DFT-PBE predicts that Ba2AgSi3 [#70] (+1.2% uniaxial strain along [001]) has a lattice parameter a of 8.627 angstrom, a unit cell dimension b of 14.96 angstrom, a c of 20.08 angstrom, a density ρ of 4.786 g cm⁻³, an average distance from each atom to its closest neighbor of 2.779 angstrom and a minimum distance from Ba to its nearest neighbors of 3.400 angstrom. In experiments on Ba2AgSi3 (Fddd), a = 8.613, b = 14.927, c = 19.639 Å (on the paper's own axes).
DFT-r2SCAN predicts that CoAu2CuSn4 [#10] (-0.75% uniaxial strain along [001]) has a maximum first-shell Co–neighbour separation r_max of 2.657 angstrom and an average lateral strain of 0.260 %.
MACE-MPA-0 (machine-learned potential) predicts that HfZrTa2O8 [#115] (remark: without LO-TO splitting) has an ω_max(Γ) of 612 cm^-1.
DFT-PBEsol gives Ga3AlO6 [#155] a density ρ of 5.843 g cm⁻³, an average distance from each atom to its closest neighbor of 1.905 angstrom, a lattice parameter a of 4.948 angstrom, a c of 26.71 angstrom and an average nearest-neighbor distance at the 6-coordinate Ga site of 2.003 angstrom.
DFT-PBEsol predicts that AgCuNiAl [#216] has a ΔEf of -0.1 eV/atom.
DFT-PBEsol predicts that ZnSiN2 (zinc silicon nitride) [#156] (+2% uniaxial strain along [0001]) has a V/N of 11 A^3/atom.
PBEsol+SOC gives a sheet of SnGeSe2 (+2% biaxial strain in its plane) a harmonic mean of the directional hole effective masses of 0.205 mₑ.
DFT-PBEsol predicts that Fe2O3 (ferric oxide) [#167] (+2% biaxial strain in the (0001) plane) has a V/N of 9 A^3/atom. Experimentally, unstrained Fe2O3 (C2/c) has a volume of 10.07 Å³/atom (293 K, diffraction).